Simulation summary

V2Cu (space group P21/m) by r2SCAN, with independent particles => extinction coefficient k of the film at 365 nm 3.40, index of refraction of the film at 365 nm 2.79
Y3Rh3Ga8 (001) surface (space group Immm, orthorhombic) by DFT-r2SCAN => WF 4.0 eV
calcite-type ScBO3 (space group R-3c) by HSE06, on the structure from r2SCAN, of the electrons alone, at long wavelengths => Δn (HSE06) 0.082, refractive index n (HSE06) 1.843 [expt.: refractive index = 1.872 (at 589 nm, greatest principal value, handbook value in mineralogists' notation)]
fluorite-type NiSi2 by DFT-PBEsol => bulk modulus 160 GPa
Sn2Se3 (space group P-3m1, trigonal) by r2SCAN+rVV10 => modulus of elasticity in shear 17 GPa, Young's modulus 45 GPa
FePO4 (100) surface (space group Imma, orthorhombic) by r2SCAN+U => surface energy γ 0.9 J m-2
Dy4Tl5 (space group P63/mcm) by r2SCAN, from the optical spectrum => Drude plasma frequency 2.79 eV
Y6TeO12 (space group R-3), temperature: 300, mass of: Te, mass: 96.0 by Boltzmann equation in r2SCAN, with Te's mass set to 96 => Tr(κ_ph)/3 at T = 300 K from the phonon Boltzmann equation at the r2SCAN level, with one atomic species assigned a different mass 6.27 W m⁻¹ K⁻¹, largest principal value of the r2SCAN BTE lattice thermal conductivity tensor at 300 K with the mass of one element artificially altered 7.43 W m⁻¹ K⁻¹, lattice thermal conductivity along the least conductive direction at 300 K (BTE, r2SCAN, one element's atomic mass modified) 5.69 W m⁻¹ K⁻¹, lattice thermal conductivity anisotropy κ_max/κ_min at 300 K with one element's mass changed (BTE, r2SCAN) 1.30, isotopically pure average lattice thermal conductivity at 300 K (r2SCAN, BTE, one element's mass changed) 6.28 W m⁻¹ K⁻¹, mean relative phonon linewidth at 300 K (BTE, r2SCAN, one element's mass changed) 1.63 %
ordered In0.75Al0.25N (space group Cm, monoclinic) by DFT-HSE06 => net spin moment 0.0 μB/atom
Hf3GaN (space group Cmcm, orthorhombic) by the bands' velocities (r2SCAN, with PBEsol's spin-orbit correction) => ħω_p (r2SCAN, incl. any SOC correction) 4.02 eV
Cr3B4 (space group Immm, orthorhombic) by DFT-r2SCAN => modulus of elasticity in shear 195 GPa, Young's modulus 449 GPa
Zr3Bi (101) surface (space group I-4, tetragonal) by DFT-r2SCAN => surface energy γ 1.3 J m-2
Li2Ba6Ti16O39 (space group C2/m) by r2SCANh => ε(0) 40
A15 Nb3Ir by DFT-r2SCAN => phonon-limited resistivity at 300 K along the most conductive direction (r2SCAN) 30.10 μΩ cm, resistivity anisotropy ρ_max/ρ_min (r2SCAN) 1.00, ρ_ph(77 K) from Ziman's formula with r2SCAN 4.28 μΩ cm, temperature coefficient of the phonon-limited resistivity at 300 K in r2SCAN 0.366 % per K, Drude relaxation time at 300 K (r2SCAN) 9.4 fs, ħω_p (r²SCAN) 4.15 eV
TmZnAsO (space group P4/nmm, tetragonal) by HSE06 with spin-orbit coupling where it matters, at 300 K (remark: without spin-orbit coupling) => electron density-of-states effective mass (HSE06) 0.41 m₀
ZnAu2SnS4 (space group I-42m, tetragonal) by DFT-HSE06 => HSE06 minimum same-k energy spacing from the lowest conduction band to the next near the conduction band minimum (up to 5 eV) 2.69 eV
1T-HfTe2 by r2SCAN+D4 => ω_p (maximum over directions) 1.08 eV, ρλ product 214.4 10⁻¹⁶ Ω m², minimum ρλ over the transport axes 158.5 10⁻¹⁶ Ω m², resistivity–mean free path product along the least favorable axis 729.4 10⁻¹⁶ Ω m²
LaMnInO5 (201) surface (space group Pbam, orthorhombic) by r2SCAN+U => surface energy γ 1.1 J m-2
ThSi2-type YSi2 (space group I41/amd, tetragonal) by DFT-r2SCAN => principal plasma energy ratio ħω_p,mid/ħω_p,max 0.85, solar absorptivity of a planar surface 32 %, luminous transmittance in daylight (10 nm film) 23 %, LSPR quality factor −ε′/ε″ (λ = 633 nm) 0.60, optical reflectivity at a wavelength of 633 nm 67 %, difference in %R between polarizations (λ = 633 nm) 13 points
Y4BiTe7 (space group P-4m2, tetragonal) by r2SCAN+rVV10, with independent particles => extinction coefficient k of the film at 365 nm 1.99, index of refraction of the film at 365 nm 3.24
Ra2Sc2O5 (space group Pbam) by DFT-r2SCAN => phononic thermal conductivity κ_ph parallel to the crystallographic a axis at 300 K from the BTE at the r2SCAN level 5.35 W m⁻¹ K⁻¹, κ_L along b at 300 K (r2SCAN, phonon BTE) 4.48 W m⁻¹ K⁻¹, κ_L,c(300 K) from DFT (r2SCAN) + phonon BTE 4.70 W m⁻¹ K⁻¹, phonon MFP at 50% of cumulative κ_L at 300 K from the Boltzmann transport equation with r2SCAN 59.6 nm, κ_L (avg., isotopically pure, 300 K, r2SCAN-BTE) 4.85 W m⁻¹ K⁻¹, Γ_4ph/Γ_total of heat-carrying phonons at 300 K (r2SCAN, BTE) 5.0 %
HfTiAl (10-12) surface (space group P63/mmc, hexagonal) by DFT-r2SCAN => WF 4.0 eV
Y2B3C2 (101) surface (space group Cmmm, orthorhombic) by DFT-r2SCAN => surface energy γ 1.4 J m-2
Li4CoF7 (space group P1, triclinic) by r2SCAN+U => maximum longitudinal piezoelectric stress coefficient 0.75 C m⁻², maximum longitudinal piezoelectric coefficient d_33 25.6 pC/N, maximum shear piezoelectric coefficient 34.9 pC/N, hydrostatic piezoelectric charge coefficient 12.9 pC/N, maximum effective transverse piezoelectric coefficient e31,f 0.69 C m⁻²